crystal, symmetry, system, method, remark, result, lab value
triclinic C11H6ClO3P, P-1, at 3 GPa, rVV10, -, average volume per atom 9.7 Å^3/atom, "C11H6ClO3P (P-1) at ambient pressure: volume 11.48 Å³/atom (143 K, diffraction)"
tetragonal ZnCdTe2, P-4m2, +1% uniaxial strain along [110], r²SCAN, -, average volume per atom 31.8 Å^3/atom, -
trigonal Al4CuAg2Ir, P3m1, +0.5% biaxial strain in the (0001) plane, r²SCAN, -, N(E) within ~0.2 eV of E_F 0.219 states/eV per atom; strain-induced change in total energy 0.494 meV/atom; mean in-plane stress σ_∥ (positive = tensile) 1.157 GPa, -
triclinic CrAlCa2F10, P-1, at 3 GPa, HSE06, -, unit-cell edge length a 5.337 angstrom; unit cell dimension b 5.433 angstrom; lattice parameter c 7.375 angstrom; volumetric mass density 3.149 g cm⁻³; mean nearest-neighbour distance 1.882 angstrom; d_min(Al–first shell) 1.752 angstrom, -
tetragonal CrBaLi2O4, I-42m, -, AM05+U, -, harmonic mean of the directional hole effective masses 1.805 m0; maximum site-projected spin moment 2.002 μB, -
tetragonal MnCs2F5, P4/mmm, -, rSCAN, not the ground state, maximum site-projected spin moment 3.723 μB, -
MoWB4, R-3m, R-3m order with 0% unlike pairs, LAK, doubtful: it includes the strain energy of another functional's geometry, formation energy per atom -0.36 eV atom⁻¹, -
β-Ga2Se3, Cc, +0.5% uniaxial strain along [010], HSE06, -, theoretical E_g 2.12 eV, "unstrained Ga2Se3 (β, Cc): band gap 1.98 eV (300 K, electrical)"
orthorhombic Al4PtNiCo2, Pmm2, -, WC, -, magnetic moment 0.14 μB per atom, -
tetragonal CO2, P42/mnm, -, optB86b-vdW, -, theoretical E_g 6.45 eV, -
tetragonal HfCrF6, I4/mmm, spins alternating (101) planes, HSE06, -, maximum site-projected spin moment 3.760 μB, -
rhombohedral ZnAsP, R3m, -, r²SCAN, -, N(E) within ~0.2 eV of E_F 0.307 states/eV per atom; average v_F 9.873 10⁵ m/s, -